## Re3 V1 in Cmmm, #65
PBEsol results
volume: 14.2 Å³ per atom

## O6 Ru1 Sr2 Zr1 in C2/m, #12, under uniaxial strain of -0.75% in the [100] direction
MACE-MPA-0 (machine-learned potential) results
volume: 13.4 Å³ per atom

## B2 NiAl in Pm-3m, at 4.5 GPa
r2SCAN results
volume: 11.5 Å³ per atom
lab value: NiAl (Pm-3m) at ambient pressure: volume 11.96 Å³/atom (diffraction)

## O2 Pb1 Se1 Zr1 in P4/mmm, #123, under 10 GPa pressure
PBE results
volume: 17.9 Å³ per atom

## InBNSb in P3m1
LDA results
volume: 16.1 Å³ per atom

## Mg1 O3 Sn1 in Pca21, #29
MACE-MPA-0 (machine-learned potential) results
volume: 11.3 Å³ per atom

## Al16 Pb7 V6 in Fm-3m, #225
PBE results
volume: 22.1 Å³ per atom

## Hg4 Se5 Zn1 in R3m, #160, (0001) plane strained biaxially by +1%
LAK results
volume: 30.2 Å³ per atom

## HfSiC2 in P3m1, P3m1 order with 38% unlike pairs
optB88-vdW results
volume: 13.1 Å³ per atom

## C1 Hg1 Ru3 in Pm-3m, #221, under uniaxial strain of -3% in the [110] direction
PET-OMat-S (machine-learned potential) results
volume: 13.6 Å³ per atom

## ScBi2FeO6 in R3, -2.4% biaxial strain in the (0001) plane
PET-OMat-S (machine-learned potential) results
volume: 13.1 Å³ per atom

## Ba1 Hf1 O6 Sr1 Zr1 in F-43m, #216, (001) plane strained biaxially by -2%
r2SCAN results
volume: 13.9 Å³ per atom

## Ag6 In1 Sn1 in Pmm2, #25
r2SCAN+D3(BJ)+SOC results
volume: 18.7 Å³ per atom

## Hf1 S3 Se7 Ti4 in P3m1, #156, (0001) plane strained biaxially by +1.2%
PBE+D3(BJ) results
volume: 20.8 Å³ per atom

## B2 Co1 Mn1 in Amm2, #38
PBE results
volume: 8.1 Å³ per atom

## Li4 Nb1 O4 in I4/m, #87, under 16 GPa pressure
PBEsol results
volume: 9.1 Å³ per atom

## Ge3 N8 Si3 in Pm, #6, (001) plane strained biaxially by +1.5%
PBEsol results
volume: 11.6 Å³ per atom

## C2 Si1 Sn1 in P3m1, #156
PBEsol results
volume: 13.0 Å³ per atom

## Ag1 W4 in Fmmm, #69, (001) plane strained biaxially by +1.2%
EAM (force field) results
volume: 16.7 Å³ per atom

## As1 Nb1 Si1 in P4/nmm, #129
r2SCAN results
volume: 16.2 Å³ per atom
lab value: volume 16.04 Å³/atom (diffraction)

## Al7 Er6 Ni16 in Fm-3m, #225
PBE results
volume: 14.7 Å³ per atom

## Si11 Sn1 in C222, #21, under 6 GPa pressure
PET-OMat-S (machine-learned potential) results
volume: 15.6 Å³ per atom

## Co1 Ge1 Ni1 Si1 in Pmmm, #47, under 12 GPa pressure
PBEsol results
volume: 10.9 Å³ per atom

## Al1 As1 Ga1 N1 in P3m1, #156
SevenNet-0 (machine-learned potential) results
volume: 17.2 Å³ per atom